Crystal, Symmetry, System, lab value, Functional, Theoretical band gap [eV]
InSbSe₃, "P3m1, no. 156", "nanosheet, 1L nanosheet", bulk InSbSe3 (Pnma): band gap = 0.92 eV (optical measurement), HSE06+D3, 1.20
Pt2SSe3, Cm, "sheet, 2 layers", -, HSEsol, 1.01
ZnO (100) surface, "Pnma, no. 62", 14.2 Å thin film, "bulk ZnO (wurtzite, P63mc): band gap = 3.4 eV (300 K)", r2SCAN+D3(BJ)-ATM, 1.40
Y3AsS2, P-3m1, "(10-10) surface, 13.6 Å film", -, vdW-DF2, 0.00
TaCu₅, "P4/mmm, no. 123", -, -, HSE06, 0.00
Y₃Co (001) surface, "Pnma, no. 62", 12.3 Å thin film, "bulk Y3Co (Pnma): band gap = 0 eV (a metal, no gap)", r2SCAN+rVV10, 0.00
BaMgO₂ (001) surface, "Pnma, no. 62", 12.0 Å thin film, -, HISS+SOC, 4.89
SrPtGe, "P2₁3, no. 198", -, -, r2SCAN, 0.00
SrAgCrTe3, P21/m, "(010) surface, 6.3 Å film", -, PBEsol, 0.00
Sm₂Ti₂O₅S₂ (101) surface, "I4/mmm, no. 139", 3.7 Å thin film, bulk Sm2Ti2O5S2 (I4/mmm): band gap = 2.13 eV, r2SCAN, 0.59
CaSnGeP₂, "R3m, no. 160", -, -, HSE06, 0.31
Ti₃PdAl₂ (100) surface, "Cmmm, no. 65", 5.7 Å thin film, -, HSE06, 0.00
LaNiCuSi₂ (100) surface, "P4/nmm, no. 129", 8.2 Å thin film, -, r2SCAN+rVV10, 0.00
Rb₂NaMnF₆, -, "(100) thin film, slab thickness of about 12 Å", -, r2SCAN, 1.06
Fe₃Pt₂Ni (101) surface, "P4/mmm, no. 123", 10.3 Å thin film, -, HSE06, 0.00
InGa2Sb3, Cmc21, -, -, HISS, 0.75
PdAl3, Pnma, "(100) surface, 6.7 Å film", -, BEEF-vdW, 0.00
1T-ZrS₂, "P3̄m1, no. 164", -, band gap = 1.68 eV (1T), evGW0@r2SCAN, 1.91
CoRh2Te4, -, "(001) film, about 12 Å thick (on the ordered crystal's own axes)", -, HSE06, 0.00
SrSiVBiO8, P3, -, -, LDA, 1.30
TaMn (110) surface, "Pm3̄m, no. 221", 12.8 Å thin film, -, r2SCAN, 0.00
In₂PAs (110) surface, "Pca2₁, no. 29", 10.3 Å thin film, -, r2SCAN+rVV10, 0.41
BaSr3Sb2O, I4mm, "(100) surface, 5.0 Å film", -, HSE06, 1.14
Pt₂I₃Br₂Cl, "P1, no. 1", -, -, B1WC, 1.16
V₅MoFe₄, "P4/mmm, no. 123", -, -, vdW-DF2, 0.00
Ti₂MoAl₈Ni, "P3m1, no. 156", -, -, TM, 0.00
In₄AlN₃P₂ (112̄0) surface, "R3m, no. 160", 3.7 Å thin film, -, BEEF-vdW, 1.40
BSe, R3m, "sheet, 4 layers", -, HSE06+D3, 2.98
LaRuGe (100) surface, "P4/nmm, no. 129", 8.6 Å thin film, -, HISS, 0.00
DyAgTe₂, "P4̄2₁m, no. 113", -, -, TASK, 0.16
RbHS, "Cmcm, no. 63", -, -, r2SCAN+D4, 3.55
CaLa₂Cu₂O₆ (101) surface, "I4/mmm, no. 139", 3.7 Å thin film, -, HSEsol, 0.00